Relaxed structures from a DFT study of interstitial Ar in Sb2Te3 (R-3m)

They can include metastable forms and reference structures, such as a clean host or a free molecule. Learned potentials proposed many of the starting structures, and made any amorphous part.

A periodic cell (ArSb20Te30), relaxed in r2SCAN+rVV10:
51
Lattice="10.7161 -3.7122 0 -4.2864 2.4748 -10.3073 0 14.8487 0" pbc="T T T"
Te -4.255 2.517 -10.283
Te 0.042 2.559 -10.293
Te 6.417 6.134 -10.274
Te -2.105 13.613 -10.232
Sb 6.466 8.623 -8.487
Sb 4.237 4.902 -8.377
Sb -2.126 8.565 -8.407
Sb 2.084 8.632 -8.425
Sb 0.092 12.344 -8.366
Sb 4.296 12.438 -8.386
Sb -2.104 16.154 -8.351
Sb 2.129 1.281 -8.266
Sb 6.404 1.281 -8.283
Sb -0.022 4.959 -8.292
Te 4.079 7.344 -6.801
Te -1.978 10.998 -6.826
Te 6.428 11.329 -6.782
Te 2.188 11.107 -6.672
Te 4.241 0.039 -6.599
Te -2.168 3.778 -6.583
Te 2.1 3.75 -6.582
Te 6.401 3.78 -6.617
Te -0.027 7.459 -6.634
Te -0.008 14.841 -6.624
Ar 6.439 8.66 -5.157
Te 6.461 -1.307 -3.694
Te 0.044 2.436 -3.728
Te 4.313 2.406 -3.727
Te 8.621 2.434 -3.711
Te 2.152 6.193 -3.685
Te 2.172 13.572 -3.679
Te -0.047 9.928 -3.644
Te 6.43 5.993 -3.527
Te 4.127 10.032 -3.491
Te 8.783 9.986 -3.505
Sb 2.166 1.224 -2.021
Sb 6.456 1.192 -2.029
Sb 0.016 4.905 -2.043
Sb 4.248 4.879 -1.96
Sb 8.626 -2.423 -1.931
Sb 8.565 4.884 -1.926
Sb 2.05 8.691 -1.946
Sb 0.061 12.402 -1.886
Sb 4.269 12.466 -1.906
Sb 6.393 8.703 -1.825
Te 4.247 7.421 -0.079
Te 8.574 0.001 0.001
Te 2.102 3.623 -0.018
Te 6.4 3.67 -0.029
Te 8.575 7.424 -0.002
Te 6.445 11.188 -0.038

A periodic cell (ArSb20Te30, charge +2), relaxed in r2SCAN+rVV10:
51
Lattice="10.7161 -3.7122 0 -4.2864 2.4748 -10.3073 0 14.8487 0" pbc="T T T"
Te 4.312 2.661 -10.271
Te 2.178 6.241 -10.273
Te 4.261 9.866 -10.265
Te 6.341 -1.181 -10.221
Te -0.089 2.522 -10.235
Te -0.067 9.89 -10.153
Te -2.28 13.617 -10.197
Te 2.06 13.575 -10.205
Te -2.137 6.245 -10.15
Ar 6.279 6.775 -9.689
Sb -0.124 5.001 -8.461
Sb 2.19 1.263 -8.386
Sb 6.306 1.345 -8.307
Sb 2.106 8.796 -8.307
Sb -0.062 12.427 -8.254
Sb 4.206 12.441 -8.29
Sb -2.155 16.055 -8.32
Sb 4.076 4.95 -8.094
Sb -2.124 8.685 -8.11
Sb 6.352 9.003 -7.586
Te -2.184 3.734 -6.691
Te -0.018 14.877 -6.653
Te 4.195 0.055 -6.614
Te 2.109 3.658 -6.594
Te -0.069 7.542 -6.557
Te 2.062 11.208 -6.584
Te 6.233 3.778 -6.529
Te -2.189 11.265 -6.376
Te 4.128 7.538 -6.296
Te 6.388 11.481 -6.281
Sb -0.317 4.873 -4.314
Te 7.923 2.583 -4.041
Te -0.146 2.053 -3.734
Te 0.028 9.992 -3.676
Te 4.142 2.507 -3.55
Te 6.466 6.163 -3.605
Te 2.425 6.374 -3.648
Te 4.315 10.029 -3.614
Te 2.092 13.657 -3.557
Te 6.344 -1.169 -3.535
Te 8.489 9.939 -3.493
Sb 8.629 4.77 -2.209
Sb 2.193 8.901 -2.057
Sb 2.052 1.295 -1.851
Sb 6.251 1.288 -1.876
Sb 4.189 12.43 -1.896
Sb 8.457 -2.401 -1.792
Sb 4.394 4.948 -1.759
Te 0.282 5.876 -1.761
Sb 6.494 8.612 -1.779
Sb -0.082 12.469 -1.838

A periodic cell (ArSb20Te30, charge +1, atomic moments summing to 0.6 μB), relaxed in r2SCAN+rVV10:
51
Lattice="10.7161 -3.7122 0 -4.2864 2.4748 -10.3073 0 14.8487 0" pbc="T T T"
Te -2.248 13.589 -10.252
Te 6.338 -1.214 -10.218
Te -0.09 2.501 -10.207
Te 4.173 2.524 -10.194
Te -2.216 6.266 -10.175
Te -0.084 9.905 -10.196
Te 4.266 9.932 -10.21
Te 2.065 13.602 -10.184
Ar 6.433 6.971 -9.589
Sb -0.15 5.007 -8.468
Sb 2.171 1.244 -8.364
Sb 6.331 1.284 -8.285
Sb 4.136 4.906 -8.269
Sb 2.15 8.791 -8.338
Sb -2.147 16.076 -8.298
Sb -0.101 12.424 -8.205
Sb 4.177 12.465 -8.241
Sb -2.124 8.634 -8.114
Sb 6.401 9.195 -7.606
Te -2.184 3.775 -6.676
Te 2.138 3.761 -6.656
Te 4.166 0.084 -6.553
Te 6.211 3.796 -6.561
Te -0.051 7.536 -6.555
Te 2.037 11.193 -6.568
Te -0.089 14.856 -6.58
Te 4.232 7.63 -6.443
Te -2.233 11.279 -6.381
Te 6.353 11.592 -6.209
Sb -0.108 5.055 -4.062
Te 7.92 2.622 -4.041
Te 2.657 6.25 -4.023
Te -0.069 2.148 -3.7
Te 0 9.912 -3.69
Te 4.135 2.485 -3.571
Te 6.46 6.218 -3.576
Te 4.285 9.983 -3.589
Te 6.353 -1.191 -3.539
Te 8.506 9.916 -3.516
Te 2.09 13.634 -3.548
Sb 2.112 8.494 -2.203
Sb 8.668 4.65 -2.145
Sb 6.253 1.259 -1.925
Sb 4.142 12.34 -1.853
Sb 8.473 -2.481 -1.829
Sb 2.057 1.27 -1.842
Sb 4.375 4.98 -1.84
Sb 6.46 8.619 -1.809
Sb -0.031 12.379 -1.836
Te -0.014 6.095 -1.489
Te 6.404 3.782 -0.006

A periodic cell (ArSb38Te57), relaxed in r2SCAN+rVV10:
96
Lattice="-4.2864 9.8991 -10.3073 -15.0026 3.7122 0 -4.2864 12.3739 10.3073" pbc="T T T"
Te -19.256 13.617 -10.244
Sb -17.142 12.342 -8.315
Sb -12.874 12.387 -8.318
Sb -8.588 12.387 -8.307
Te -17.15 14.837 -6.659
Te -8.586 14.845 -6.655
Te -12.878 14.9 -6.69
Te -4.28 7.412 -6.638
Te -14.977 11.126 -6.62
Te -6.435 11.148 -6.637
Te -10.715 11.152 -6.632
Te -10.718 6.174 -3.66
Te -6.442 6.163 -3.665
Te -17.176 9.905 -3.674
Te -12.873 9.909 -3.658
Te -8.584 9.903 -3.668
Te -4.312 9.926 -3.691
Te -15.022 13.619 -3.671
Te -6.439 13.633 -3.672
Te -17.132 17.375 -3.652
Te -10.716 13.61 -3.644
Te -8.602 17.344 -3.606
Te -12.856 17.14 -3.481
Sb -12.839 4.948 -1.979
Sb -8.565 4.926 -1.99
Sb -4.283 4.929 -1.984
Sb -15.009 8.689 -1.979
Sb -10.72 8.671 -1.986
Sb -6.414 8.666 -1.993
Sb -17.166 12.39 -1.999
Sb -12.885 12.398 -1.988
Sb -8.557 12.378 -1.991
Sb -19.249 16.131 -2.025
Sb -6.434 16.11 -1.979
Sb -15.03 16.049 -1.911
Sb -10.698 16.042 -1.898
Sb -17.209 19.833 -1.895
Sb -8.493 19.809 -1.868
Sb -12.875 19.796 -1.777
Te -15.071 11.176 -0.052
Te -10.72 3.657 -0.029
Te -6.434 3.703 0
Te -2.148 3.767 0.044
Te -12.897 7.414 -0.048
Te -8.576 7.43 -0.019
Te -4.285 7.407 -0.049
Te -10.724 11.139 -0.024
Te -6.424 11.124 -0.018
Te -8.535 14.841 0.012
Te -17.161 14.854 -0.011
Te -12.917 14.855 -0.013
Te -19.287 18.557 0.015
Te -15.023 18.572 0.02
Te -10.721 18.558 0.032
Te -17.157 22.284 0.05
Te -12.866 22.261 0.023
Te -21.376 22.233 0.06
Sb -8.569 9.895 1.778
Sb -10.778 6.134 1.891
Sb -6.42 6.142 1.892
Sb -12.948 9.89 1.883
Sb -4.235 9.856 1.896
Sb -6.418 13.647 1.913
Sb -10.751 13.658 1.901
Sb -15.028 6.187 1.986
Sb -17.166 9.899 1.972
Sb -15.016 13.589 1.985
Sb -17.201 17.277 2.027
Sb -12.892 17.32 1.992
Sb -8.56 17.3 1.992
Sb -19.282 21.017 2.005
Sb -15.032 21.031 1.998
Sb -10.72 21.027 1.997
Te -10.897 8.578 3.432
Te -6.269 8.551 3.483
Te -8.594 12.556 3.479
Te -12.845 12.36 3.613
Te -10.732 16.087 3.643
Te -15.022 8.69 3.651
Te -17.141 12.373 3.667
Te -19.32 16.031 3.651
Te -15.005 16.064 3.677
Te -6.425 16.076 3.674
Te -17.134 19.766 3.696
Te -12.861 19.792 3.671
Ar -8.562 9.901 5.155
Te -15.022 11.138 6.649
Te -17.138 14.82 6.666
Te -12.857 14.848 6.662
Te -8.554 14.79 6.698
Te -19.294 18.569 6.669
Te -10.883 11.231 6.819
Te -6.252 11.226 6.889
Sb -14.994 13.61 8.343
Sb -10.733 13.644 8.412
Sb -6.374 13.662 8.435

A periodic cell (ArSb38Te57), relaxed in r2SCAN+rVV10:
96
Lattice="-4.2864 9.8991 -10.3073 -15.0026 3.7122 0 -4.2864 12.3739 10.3073" pbc="T T T"
Te -19.264 13.615 -10.252
Sb -17.137 12.35 -8.302
Sb -12.864 12.394 -8.301
Sb -8.583 12.394 -8.288
Te -4.284 7.416 -6.598
Te -14.985 11.135 -6.591
Te -6.442 11.15 -6.603
Te -10.723 11.151 -6.597
Te -17.16 14.839 -6.627
Te -8.585 14.847 -6.619
Te -12.876 14.896 -6.648
Te -10.714 6.167 -3.693
Te -6.434 6.165 -3.703
Te -17.17 9.895 -3.707
Te -12.874 9.903 -3.698
Te -8.584 9.903 -3.702
Te -4.3 9.926 -3.719
Te -15.021 13.62 -3.705
Te -10.713 13.61 -3.682
Te -6.43 13.631 -3.702
Te -17.138 17.362 -3.688
Te -8.593 17.335 -3.639
Te -12.857 17.133 -3.512
Sb -12.844 4.942 -1.986
Sb -8.57 4.919 -2.01
Sb -4.292 4.923 -2.002
Sb -15.018 8.682 -1.992
Sb -10.731 8.665 -2.002
Sb -6.422 8.664 -2.01
Sb -17.17 12.383 -2.008
Sb -12.897 12.392 -2.015
Sb -8.564 12.374 -2.008
Sb -19.252 16.125 -2.029
Sb -6.435 16.101 -1.991
Sb -15.036 16.045 -1.925
Sb -10.713 16.034 -1.918
Sb -17.214 19.823 -1.917
Sb -8.503 19.8 -1.891
Sb -12.881 19.79 -1.791
Te -15.064 11.176 -0.05
Te -10.717 3.658 -0.028
Te -6.434 3.704 0
Te -2.151 3.764 0.043
Te -12.891 7.417 -0.041
Te -8.579 7.432 -0.017
Te -4.293 7.417 -0.046
Te -10.724 11.139 -0.024
Te -6.424 11.128 -0.012
Te -8.532 14.843 0.015
Te -17.163 14.856 -0.013
Te -12.918 14.855 -0.017
Te -19.283 18.556 0.018
Te -15.021 18.567 0.013
Te -10.722 18.558 0.03
Te -12.863 22.26 0.024
Te -21.38 22.232 0.058
Te -17.15 22.273 0.05
Sb -8.564 9.906 1.791
Sb -10.769 6.141 1.915
Sb -6.41 6.15 1.911
Sb -12.937 9.897 1.904
Sb -4.229 9.867 1.917
Sb -10.737 13.67 1.918
Sb -6.411 13.653 1.925
Sb -15.024 6.191 1.995
Sb -17.161 9.906 1.981
Sb -15.011 13.597 1.998
Sb -17.198 17.283 2.035
Sb -12.885 17.324 2.012
Sb -8.548 17.307 2.019
Sb -19.277 21.023 2.015
Sb -15.022 21.031 2.017
Sb -10.713 21.031 2.012
Te -10.906 8.576 3.488
Te -6.262 8.558 3.51
Te -8.595 12.569 3.508
Te -12.849 12.364 3.647
Te -15.035 8.691 3.676
Te -17.143 12.376 3.697
Te -19.314 16.044 3.689
Te -15.017 16.066 3.708
Te -10.733 16.09 3.685
Te -6.424 16.076 3.709
Te -17.144 19.77 3.725
Te -12.86 19.792 3.71
Ar -8.563 9.905 5.153
Te -15.018 11.136 6.615
Te -17.123 14.819 6.641
Te -12.856 14.843 6.625
Te -19.282 18.567 6.64
Te -8.563 14.794 6.657
Te -10.893 11.227 6.792
Te -6.243 11.226 6.832
Sb -14.997 13.601 8.332
Sb -10.744 13.635 8.397
Sb -6.383 13.654 8.408

A periodic cell (ArSb20Te30), relaxed in HSE06:
51
Lattice="10.7161 -3.7122 0 -4.2864 2.4748 -10.3073 0 14.8487 0" pbc="T T T"
Te -4.258 2.512 -10.283
Te 0.042 2.558 -10.299
Te 6.413 6.15 -10.256
Te -2.107 13.606 -10.229
Sb 6.469 8.619 -8.511
Sb 4.235 4.896 -8.388
Sb -2.127 8.56 -8.412
Sb 2.082 8.627 -8.43
Sb 0.102 12.346 -8.374
Sb 4.295 12.441 -8.392
Sb -2.1 16.159 -8.361
Sb 2.13 1.274 -8.282
Sb 6.413 1.277 -8.302
Sb -0.025 4.95 -8.312
Te 4.077 7.337 -6.853
Te -1.979 11.006 -6.883
Te 6.429 11.332 -6.837
Te 6.403 3.766 -6.658
Te -0.028 7.444 -6.676
Te 2.183 11.108 -6.711
Te 0 14.848 -6.66
Te 4.245 0.048 -6.633
Te 2.101 3.731 -6.617
Te -2.159 3.774 -6.614
Ar 6.436 8.66 -5.156
Te 6.459 -1.291 -3.653
Te 4.304 2.411 -3.698
Te 8.615 2.425 -3.677
Te 0.045 2.456 -3.693
Te 2.145 6.185 -3.652
Te -0.037 9.926 -3.599
Te 2.173 13.588 -3.637
Te 6.428 5.989 -3.473
Te 8.783 9.991 -3.456
Te 4.126 10.025 -3.431
Sb 2.17 1.233 -2
Sb 6.448 1.197 -2.009
Sb 0.015 4.913 -2.027
Sb 8.628 -2.42 -1.919
Sb 4.245 4.875 -1.949
Sb 8.564 4.881 -1.92
Sb 2.043 8.686 -1.939
Sb 0.06 12.408 -1.882
Sb 4.273 12.473 -1.902
Sb 6.389 8.708 -1.801
Te 4.252 7.429 -0.085
Te 6.448 11.174 -0.055
Te 8.574 0.001 0.001
Te 2.103 3.624 -0.014
Te 6.403 3.673 -0.027
Te 8.574 7.423 -0.002

A periodic cell (ArSb20Te30, charge +2), relaxed in HSE06:
51
Lattice="10.7161 -3.7122 0 -4.2864 2.4748 -10.3073 0 14.8487 0" pbc="T T T"
Te 4.316 2.644 -10.256
Te 2.159 6.231 -10.272
Te 4.243 9.882 -10.264
Te 6.333 -1.193 -10.232
Te -0.104 2.539 -10.223
Te -2.27 13.64 -10.205
Te 2.065 13.588 -10.192
Te -2.12 6.237 -10.137
Te -0.052 9.889 -10.147
Ar 6.284 6.753 -9.735
Sb -0.153 5.003 -8.456
Sb 2.196 1.293 -8.354
Sb 6.288 1.344 -8.321
Sb 2.088 8.803 -8.314
Sb -0.058 12.441 -8.25
Sb 4.196 12.453 -8.295
Sb -2.162 16.053 -8.311
Sb 4.087 4.929 -8.088
Sb -2.114 8.692 -8.106
Sb 6.355 8.974 -7.596
Te -2.205 3.739 -6.712
Te -0.016 14.891 -6.679
Te 4.201 0.054 -6.638
Te 2.141 3.658 -6.578
Te 6.246 3.756 -6.552
Te -0.086 7.549 -6.573
Te 2.054 11.206 -6.609
Te -2.18 11.258 -6.387
Te 4.147 7.544 -6.325
Te 6.376 11.453 -6.305
Sb -0.341 4.855 -4.34
Te 7.927 2.568 -4.021
Te -0.168 2.048 -3.732
Te 0.005 9.993 -3.658
Te 6.472 6.16 -3.576
Te 2.437 6.412 -3.628
Te 4.305 10.052 -3.605
Te 6.335 -1.196 -3.51
Te 4.172 2.494 -3.515
Te 8.491 9.94 -3.465
Te 2.077 13.665 -3.529
Sb 8.591 4.788 -2.22
Sb 2.202 8.944 -2.074
Sb 2.057 1.287 -1.856
Sb 6.242 1.268 -1.872
Sb 4.175 12.429 -1.902
Sb 8.454 -2.411 -1.784
Te 0.346 5.855 -1.837
Sb -0.077 12.482 -1.835
Sb 4.418 4.948 -1.734
Sb 6.526 8.617 -1.733

A periodic cell (ArSb20Te30, charge +1, net moment 1 μB), relaxed in HSE06:
51
Lattice="10.7161 -3.7122 0 -4.2864 2.4748 -10.3073 0 14.8487 0" pbc="T T T"
Te -2.252 13.629 -10.255
Te -0.099 2.514 -10.192
Te 4.167 2.509 -10.154
Te -0.066 9.905 -10.2
Te 4.23 9.945 -10.221
Te 2.061 13.63 -10.165
Te 6.324 13.631 -10.23
Te -2.215 6.259 -10.147
Ar 6.451 7.001 -9.629
Sb -0.172 4.996 -8.484
Sb 2.114 8.799 -8.363
Sb 6.348 1.248 -8.273
Sb 2.207 1.269 -8.346
Sb 4.162 4.835 -8.305
Sb 4.171 12.475 -8.26
Sb -2.137 16.067 -8.297
Sb -0.099 12.455 -8.161
Sb -2.127 8.607 -8.144
Sb 6.414 9.169 -7.544
Te -2.193 3.77 -6.686
Te 2.173 3.777 -6.659
Te 4.183 0.064 -6.567
Te 6.229 3.779 -6.603
Te -0.074 7.548 -6.579
Te 2.017 11.198 -6.602
Te -0.121 14.864 -6.578
Te 4.215 7.662 -6.433
Te -2.236 11.292 -6.362
Te 6.347 11.594 -6.229
Sb -0.086 5.073 -4.07
Te 2.672 6.304 -4.051
Te 7.927 2.598 -4.047
Te -0.072 2.185 -3.668
Te -0.019 9.901 -3.672
Te 4.15 2.472 -3.553
Te 4.265 10.011 -3.579
Te 6.336 -1.207 -3.524
Te 6.468 6.215 -3.533
Te 8.499 9.917 -3.492
Te 2.069 13.646 -3.514
Sb 2.139 8.519 -2.263
Sb 8.674 4.607 -2.16
Sb 6.242 1.244 -1.958
Sb 8.465 -2.524 -1.858
Sb 2.06 1.26 -1.854
Sb 4.112 12.322 -1.852
Sb 4.41 4.992 -1.817
Sb 6.492 8.592 -1.76
Sb -0.018 12.379 -1.804
Te 0.004 6.097 -1.515
Te 6.378 3.781 -0.012

A periodic cell (ArSb20Te30), relaxed in DD-RSH-CAM:
51
Lattice="10.7161 -3.7122 0 -4.2864 2.4748 -10.3073 0 14.8487 0" pbc="T T T"
Te -4.259 2.512 -10.282
Te 0.042 2.56 -10.296
Te 6.415 6.145 -10.259
Te -2.103 13.608 -10.23
Sb 6.466 8.623 -8.5
Sb 4.236 4.892 -8.383
Sb -2.128 8.555 -8.411
Sb 2.076 8.634 -8.429
Sb 0.104 12.351 -8.37
Sb 4.288 12.444 -8.39
Sb -2.095 16.16 -8.356
Sb 2.13 1.275 -8.275
Sb 6.412 1.279 -8.292
Sb -0.024 4.953 -8.302
Te -1.976 10.999 -6.865
Te 4.07 7.336 -6.834
Te 6.427 11.339 -6.814
Te 2.182 11.11 -6.678
Te 4.245 0.049 -6.599
Te 2.101 3.737 -6.581
Te -2.16 3.775 -6.58
Te 6.4 3.769 -6.622
Te -0.03 7.447 -6.644
Te -0.003 14.849 -6.624
Ar 6.436 8.66 -5.156
Te 6.462 -1.295 -3.689
Te 0.045 2.449 -3.729
Te 4.306 2.41 -3.732
Te 8.616 2.424 -3.712
Te 2.147 6.184 -3.688
Te 2.175 13.585 -3.67
Te -0.037 9.925 -3.631
Te 6.431 5.982 -3.496
Te 8.79 9.992 -3.474
Te 4.123 10.031 -3.449
Sb 2.169 1.231 -2.01
Sb 6.448 1.195 -2.02
Sb 0.015 4.912 -2.034
Sb 4.24 4.873 -1.954
Sb 8.626 -2.415 -1.924
Sb 8.571 4.878 -1.922
Sb 2.041 8.681 -1.942
Sb 0.067 12.401 -1.883
Sb 4.274 12.478 -1.903
Sb 6.392 8.703 -1.812
Te 4.247 7.427 -0.084
Te 6.446 11.178 -0.053
Te 8.574 0.001 0.001
Te 2.102 3.622 -0.017
Te 6.404 3.673 -0.028
Te 8.574 7.424 -0.002

A periodic cell (ArSb20Te30, charge +2), relaxed in DD-RSH-CAM:
51
Lattice="10.7161 -3.7122 0 -4.2864 2.4748 -10.3073 0 14.8487 0" pbc="T T T"
Te 4.316 2.66 -10.266
Te 2.169 6.234 -10.27
Te 4.254 9.878 -10.264
Te 6.337 -1.189 -10.226
Te -0.095 2.526 -10.225
Te -2.273 13.626 -10.202
Te 2.06 13.583 -10.199
Te -2.131 6.248 -10.149
Te -0.06 9.891 -10.15
Ar 6.284 6.768 -9.71
Sb -0.135 5.006 -8.452
Sb 2.193 1.28 -8.366
Sb 6.299 1.345 -8.314
Sb 2.098 8.796 -8.307
Sb 4.199 12.445 -8.287
Sb -2.162 16.051 -8.311
Sb -0.059 12.435 -8.246
Sb 4.078 4.942 -8.085
Sb -2.118 8.685 -8.099
Sb 6.355 8.996 -7.585
Te -2.196 3.736 -6.7
Te -0.012 14.892 -6.658
Te 4.202 0.054 -6.622
Te 2.118 3.659 -6.577
Te -0.071 7.546 -6.558
Te 2.06 11.199 -6.587
Te 6.241 3.765 -6.528
Te -2.183 11.256 -6.364
Te 4.129 7.544 -6.291
Te 6.374 11.476 -6.273
Sb -0.325 4.862 -4.339
Te 7.924 2.585 -4.04
Te -0.15 2.028 -3.752
Te 0.011 9.994 -3.679
Te 6.463 6.162 -3.608
Te 2.429 6.381 -3.643
Te 4.328 10.034 -3.626
Te 6.341 -1.188 -3.526
Te 4.162 2.504 -3.544
Te 8.489 9.945 -3.492
Te 2.077 13.661 -3.546
Sb 8.604 4.784 -2.21
Sb 2.201 8.92 -2.075
Sb 2.056 1.292 -1.854
Sb 6.248 1.282 -1.878
Sb 4.181 12.425 -1.903
Sb 8.459 -2.406 -1.79
Sb 4.405 4.949 -1.754
Te 0.305 5.866 -1.796
Sb 6.505 8.617 -1.765
Sb -0.082 12.473 -1.845

A periodic cell (ArSb20Te30, charge +1, net moment 1 μB), relaxed in DD-RSH-CAM:
51
Lattice="10.7161 -3.7122 0 -4.2864 2.4748 -10.3073 0 14.8487 0" pbc="T T T"
Te -2.245 13.602 -10.255
Te -0.093 2.504 -10.197
Te 4.173 2.521 -10.183
Te -2.215 6.266 -10.168
Te -0.077 9.907 -10.195
Te 4.256 9.942 -10.21
Te 2.064 13.613 -10.174
Te 6.336 13.631 -10.224
Ar 6.441 6.979 -9.604
Sb -0.155 5.007 -8.465
Sb 2.185 1.259 -8.348
Sb 6.333 1.271 -8.283
Sb 4.14 4.889 -8.269
Sb 2.143 8.787 -8.341
Sb -2.149 16.074 -8.289
Sb -0.1 12.435 -8.189
Sb 4.174 12.466 -8.24
Sb -2.119 8.626 -8.112
Sb 6.406 9.191 -7.591
Te -2.189 3.777 -6.678
Te 4.177 0.073 -6.552
Te 2.143 3.782 -6.645
Te 6.222 3.782 -6.568
Te -0.053 7.535 -6.554
Te 2.03 11.184 -6.576
Te -0.094 14.866 -6.576
Te 4.221 7.64 -6.433
Te -2.23 11.279 -6.363
Te 6.343 11.6 -6.2
Sb -0.106 5.056 -4.079
Te 7.921 2.63 -4.046
Te 2.652 6.252 -4.031
Te -0.067 2.141 -3.708
Te -0.011 9.904 -3.693
Te 4.15 2.485 -3.576
Te 6.45 6.21 -3.576
Te 4.291 9.98 -3.595
Te 6.346 -1.201 -3.533
Te 8.512 9.913 -3.524
Te 2.081 13.639 -3.541
Sb 2.125 8.5 -2.224
Sb 8.656 4.647 -2.147
Sb 2.061 1.27 -1.85
Sb 6.253 1.261 -1.936
Sb 4.131 12.333 -1.859
Sb 8.47 -2.493 -1.84
Sb 4.377 4.981 -1.839
Sb 6.467 8.614 -1.806
Sb -0.029 12.378 -1.837
Te -0.004 6.103 -1.507
Te 6.393 3.78 -0.002
